With LAK, we obtain for GaSc5N6 [#10] (remark: doubtful: it includes the strain energy of another functional's geometry) a ΔH_f of -1.75 eV per atom. With GGA-PBEsol, we obtain for Zn7Se6Te [#160] an elastic constant C13 of 36.85 GPa, an elastic constant C33 of 113.9 GPa, an elastic constant C44 of 24.24 GPa, a polycrystalline Poisson's ratio ν (Hill average) of 0.304, a longitudinal acoustic velocity (polycrystalline average) of 4.280 km/s and a speed of sound (shear waves, polycrystal) of 2.269 km/s. Calculations on L12 Ni3Ge with LDA yield a volume per atom of 10.7 Å³/atom. With r²SCAN, we obtain for sulfur dioxide [#40] (remark: doubtful: it relaxed to a cell whose proportions differ from the given one's by over 8%) a volume per atom of 13.7 Å³/atom. As measured, SO2 (Aea2) has a volume of 18.45 Å³/atom (143 K, diffraction). With r²SCAN, we obtain for Cd5S4Te [#82] a m_e* of 0.13 m_e. With MS-B86bl, we obtain for Zn6ZrMg [#123] a volume per atom of 16.3 Å³/atom. With r²SCAN, we obtain for SrBa2O3 [#63] (under 4.5 GPa) a lattice parameter a of 11.02 Å, a lattice parameter b of 6.273 Å, a lattice parameter c of 6.369 Å, a mass per unit volume of 6.190 g/cc, an average nearest-neighbor distance of 2.587 Å and a shortest O–neighbor distance in the first coordination shell of 2.540 Å. With PBEsol+DMFT, we obtain for TiMnTe4 [P-3m1] (at 0.5 GPa) a maximum PM-phase persistent d-shell moment of 3.060 μ_B and a largest instantaneous d-shell moment m_inst of 3.300 μ_B. With PET-MAD-S 1.6 (machine-learned potential), we obtain for Ca2SnO4 [Pbam] (-3% biaxial strain in the (001) plane) a volume per atom of 12.5 Å³/atom. Measurements on unstrained Ca2SnO4 (Pbam) find a volume of 13.02 Å³/atom (diffraction). Calculations on SrTeF6 [#12] with GGA-PBEsol (remark: without LO-TO splitting) yield a top zone-centre optical mode of 554 1/cm. Calculations on TeOBr2I2 [#12] (lattice parameters set to WOBr2I2 values) with rMS-RPBEl yield a theoretical electronic band gap of 0.00 eV. Calculations on Ge5C3 [#121] with PET-OMat-S+D3(BJ) (machine-learned potential) yield a Hill-averaged shear modulus G_H of 103.6 GPa, a Hill Young's modulus E_H of 247.9 GPa, an elastic constant C11 of 240.1 GPa, an elastic constant C12 of 82.73 GPa, an elastic constant C13 of 85.86 GPa and an elastic constant C33 of 235.5 GPa.